Computed values

formula, symmetry, case, experimental value, functional, remark, IP [eV]
(10-10)-oriented 2H-SiC surface, -, "d_slab = 13.3 Å, hydrogen termination", -, DFT-PBEsol, -, 4.92
trigonal PtS2, P-3m1, "two-dimensional (2D) nanosheet, number of layers: 3", -, DFT-r2SCAN, -, 5.62
(001)-oriented tetragonal SnF2 surface, P41212, film thickness 19.3 Å, -, PBE0@PBE, -, 7.01
(11-20)-oriented rhombohedral GaP surface, R-3m, film thickness 5.8 Å, GaP (F-43m): ionisation energy = 5.83 eV (photothreshold), DFT-PBE, -, 4.95
(110)-oriented cubic SnRbCsBr6 surface, F-43m, film thickness 11.8 Å, -, PBE+D3(BJ), -, 6.32
(11-20)-oriented trigonal ordered In0.5Al0.5P0.5Sb0.5 surface, P3m1, film thickness 4.3 Å, -, DFT-PBE, -, 5.29
2H-SnS2, -, "two-dimensional (2D) nanosheet, 1-layer-thick film", "SnS2 (P-3m1): ionisation energy = 6.44 eV (single crystal, 300 K, slight surface contamination, possible band bending, XPS)", optB88-vdW, -, 7.28
ScZnAlO4, R3m, "(11-20) surface, 6.4 Å film", -, DFT-PBEsol, -, 6.13
(11-20)-oriented trigonal ordered Cd0.5Hg0.5Se surface, P3m1, film thickness 4.4 Å, -, DFT-HSE06, -, 6.26
monoclinic ordered Mg0.5Zn0.5I2, P2/m, "two-dimensional (2D) nanosheet, number of layers: 2", -, HSE06@PBE, -, 6.73
(110)-oriented zinc-blende GaAs surface, F-43m, film thickness 8.0 Å, "ionisation energy = 5.5 eV (zinc blende, single crystal, (110) face, cleaved in UHV)", PBEsol+D3(BJ), -, 4.93
BiSbSeTe2, -, two-dimensional (2D) nanosheet, -, SCAN, doubtful, 5.86
(10-10)-oriented wurtzite CdSe surface, P63mc, film thickness 14.9 Å, "CdSe (wurtzite, P63mc): ionisation energy = 6.62 eV (photothreshold)", PBE+D4, -, 5.66
(10-10)-oriented alpha-NaS surface, -, film thickness 11.0 Å, -, DFT-PBEsol, -, 3.68
(100)-oriented monoclinic BiCdS2Br surface, C2/m, film thickness 13.3 Å, -, HSE06@PBE, -, 5.74
zinc-blende GaBi, F-43m, "(110) surface, 13.4 Å film", -, DFT-r2SCAN, -, 4.14
In6Se3Te2S, Cm, "sheet, 2 layers", -, revPBE+D3(BJ), doubtful, 5.25
monoclinic Hf3S4Se2, Cm, "two-dimensional (2D) nanosheet, number of layers: 2", -, DFT-PBEsol, -, 5.86
In2PAs, R3m, "(11-20) surface, 6.4 Å film", -, PBE+D3(BJ), -, 5.06
beta-ZrNCl, -, "two-dimensional (2D) nanosheet, number of layers: 2", -, DFT (LDA), -, 6.68
ScNbP2Br2, Pm, "sheet, 1 layer", -, DFT (LDA), doubtful, 5.94
herzenbergite (SnS), -, "(110) slab, film thickness 5.7 Å", "SnS (Pnma): ionisation energy = 4.71 eV (single crystal, 300 K, XPS)", PBE0@PBE, -, 6.05
(11-20)-oriented rhombohedral ordered CaSe0.5Te0.5 surface, R3m, film thickness 4.7 Å, -, DFT-PBEsol, -, 5.44
MgCd4Se3Te2, R3m, "(11-20) surface, 8.8 Å film", -, DFT-PBEsol, -, 5.59
WMoSe4, Pmma, "sheet, 1 layer", -, DFT-PBE, -, 5.19
(001)-oriented cubic KF surface, Fm-3m, film thickness 10.6 Å, KF (Fm-3m): ionisation energy = 10.44 eV (photoelectric threshold), PBE+D4, -, 6.00
In2TeSe, R3m, "sheet, 2 layers", -, DFT (LDA), doubtful, 5.80
triclinic Sn3Se2S4, P-1, "two-dimensional (2D) nanosheet, number of layers: 2", -, DFT (LDA), -, 6.59
(110)-oriented zinc-blende Si0.5Ge0.5 surface, -, "d_slab = 13.9 Å, hydrogen termination", -, r²SCANh, -, 4.87
(11-20)-oriented trigonal LuF3 surface, P-3m1, film thickness 7.7 Å, -, HSE06@PBE, -, 10.79
(11-20)-oriented rhombohedral SnPbSSe surface, R3m, film thickness 12.6 Å, -, DFT-PBEsol, -, 4.68
cassiterite (SnO2), -, "(100) slab, film thickness 11.9 Å", "SnO2 (rutile, P42/mnm): ionisation energy = 8.5 eV", HSE06@PBE, -, 9.30